Simulation summary

CsCl-type MgSc | r2SCAN | density of states within about 0.2 eV of the Fermi energy 1.069 states/eV per atom | average band velocity magnitude at E<sub>F</sub> 3.714 10⁵ m/s | direction-averaged ω<sub>p</sub> 4.538 eV | orientation-averaged ρλ product 10.02 10⁻¹⁶ Ω m²
Nb, at 3 GPa | PBE | density of states within about 0.2 eV of the Fermi energy 1.546 states/eV per atom | average band velocity magnitude at E<sub>F</sub> 5.521 10⁵ m/s | direction-averaged ω<sub>p</sub> 9.141 eV | orientation-averaged ρλ product 3.942 10⁻¹⁶ Ω m²; vs lab value: Nb (Im-3m) at ambient pressure: plasma energy = 7.21 eV (from infrared Drude fit, optical), product of resistivity and mean free path = 3.72 10⁻¹⁶ Ω m² (the material constant of Mayadas et al.)